Computed values

A15 V3Ge (Pm-3n) by r2SCAN → atomic volume 13 Å³/atom [experimental value: volume = 13.69 Å³/atom (diffraction)]
Fe$_{3}$Mn$_{2}$Ni$_{5}$ (P3m1, #156) by PBEsol (remark: doubtful) → DOS near E$_{F}$ (about ±0.2 eV) 1.276 states/eV per atom, spin polarization around the Fermi energy -25.53 %, largest single-site spin moment (m$_{max}$) 2.351 Bohr magnetons
LaAgOSe (P4/nmm, #129) by SevenNet-l3i5 (machine-learned potential) → lowest optical phonon frequency at Γ (imaginary shown as negative) 37.08 cm⁻¹
HgCl$_{2}$ (Pnma, #62), +4.5% biaxial strain in the (100) plane by PET-OMat-S+D3(BJ) (machine-learned potential) → strain-induced change in total energy 6.814 meV atom⁻¹, mean in-plane normal stress in the tension-positive convention 0.759 GPa